- ScAgS$_{2}$ (R3m), (11$\bar{2}$0)-oriented surface, 7.4 Å film: DFT-PBEsol γ$_{surf}$ 0.6 J/m2
- ZnS (Cmc2$_{1}$), under -1% of biaxial strain in the (10-10) plane: DFT-PBE lattice parameter along the a axis 3.808 Å, b 6.716 Å, c 6.244 Å
- orthorhombic WP, neutral H in an interstitial position, 32-atom cell, P-rich: DFT-PBE ΔE$_{f}$ 1.0 eV
- PtCrSb$_{2}$ (P$\bar{3}$m1), (10$\bar{1}$0)-oriented surface, 14.3 Å film: DFT-PBEsol DOS near E$_{F}$ (about ±0.2 eV) 0.491 states/eV per atom, spin polarization around the Fermi energy 15.22 %, maximum site-projected spin moment 2.985 μ_B
- MoAsF (R3m), sheet, 1 layer: PET-MAD-S 1.6+D3(BJ) (machine-learned potential) cleavage energy E$_{cl}$ 0.5 J/m2
- Sr$_{2}$Ba$_{2}$IrRhO$_{8}$ (Amm2): DFT-PBEsol average distance from Ir to its 6 nearest neighbors 1.996 Å
- In2AlPAs2 (Cm): MACE-MPA-0 (machine-learned potential) bulk modulus B 66 GPa
- NiAl (R$\bar{3}$m), (10$\bar{1}$0)-oriented surface, 3.9 Å film: DFT-PBEsol DOS near E$_{F}$ (about ±0.2 eV) 0.699 states/eV per atom
- InB$_{3}$P$_{2}$Sb$_{2}$ (Pm): DFT-PBE volume 18 Å^3/atom
- Fe (Fm$\bar{3}$m), (111)-oriented surface, 3.9 Å film: DFT (LDA) (remark: doubtful) WF 5.4 eV; vs experimental value: Fe (Im-3m): work function 4.81 eV ((111) face)
- WRuO$_{4}$ (Cmmm), (100)-oriented surface, 13.6 Å film: DFT-PBE WF 5.6 eV
- TiGe$_{2}$, (001) film, about 11 Å thick, with Si for the outermost Ti: DFT-PBEsol WF 4.7 eV
- SbAsTa$_{2}$O$_{8}$ (P1): MACE-MPA-0 (machine-learned potential) isotropic shear modulus μ (Hill approximation) 44.52 GPa, E$_{Hill}$ 112.0 GPa, ω$_{max}$(Γ) of the simulation cell 772.7 cm-1, AsTaO$_{4}$–SbTaO$_{4}$ mixing energy (Pc endmembers as reference) 0.515 meV per atom, Poisson's ratio (Voigt–Reuss–Hill average) 0.258, isotropic aggregate V$_{P}$ 4.447 km s⁻¹
- VPBr (P63mc), sheet, 2 layers: PBE+D3(BJ) DOS near E$_{F}$ (about ±0.2 eV) 0.862 states/eV per atom, spin polarization around the Fermi energy -24.79 %, maximum site-projected spin moment 0.346 μ_B
- ordered HfS$_{1.5}$Se$_{0.5}$ (P3m1), Sc on the Hf site (next to 6 S), under -1.5% of biaxial strain in the (0001) plane, 1 in 8: vdW-DF-cx calculated largest spacing between adjacent energy levels near the Fermi level 0.309 eV, calculated HOMO-LUMO energy gap ΔE$_{HL}$ 0.000 eV
- W$_{2}$B (I4/mcm), neutral H in an interstitial position, 24-atom cell: DFT-r2SCAN maximum atomic displacement in the host lattice 0.047 Å